Calculated properties

Formula & Space group & Method & Remark & Result & expt. \\
\hline
ScAu & Pm-3m & RPBE & - & atomic volume 20.3 Å^3/atom & volume = 19.14 Å³/atom (diffraction) \\
zinc-blende BAs & - & r²SCAN0 & - & computed smallest direct gap 4.84 eV & smallest direct gap = 4.12 eV (zinc blende, 300 K, spectroscopic ellipsometry) \\
rock-salt YSb & Fm-3m & vdW-DF-cx & - & lattice parameter along the a axis 6.134 Å & a = 6.163 Å (rock salt, powder XRD refinement) \\
Rb$_{3}$Ta$_{2}$AsS$_{11}$ & Cc & optB86b-vdW & - & atomic volume 25.7 Å^3/atom & volume = 25.67 Å³/atom (100 K, diffraction) \\
rock-salt CoO & Fm-3m & r²SCAN+U & with HSE06's ε∞ & highest phonon frequency as q → 0 including the nonanalytic term 581 cm^-1 & zone-centre LO phonon = 552 cm⁻¹ (rock-salt, 298 K, IR reflectance) \\
ε-FeSi & P213 & PBE+D3 & - & magnetic moment 0.00 μB per atom & FeSi (phase not stated): saturation moment per atom = 0.1 μB (5 K, disordered alloy, per Fe atom, magnetisation measurements) \\
delta-NaAsSe$_{2}$ & - & r²SCAN+D3 & - & lattice parameter along the a axis 5.800 Å; b 23.989 Å; length of lattice vector c 11.788 Å & a = 5.83, b = 24.27, c = 11.82 Å (diffraction, on the paper's own axes) \\
diamond-cubic Ge & - & PET-OMAD, harmonic, on a structure that the potential relaxed and DFT didn't & without LO-TO splitting & highest-frequency Γ mode without LO–TO splitting 284 cm^-1 & highest zone-centre phonon = 300.7 cm⁻¹ (diamond, single crystal, 298 K, Raman scattering) \\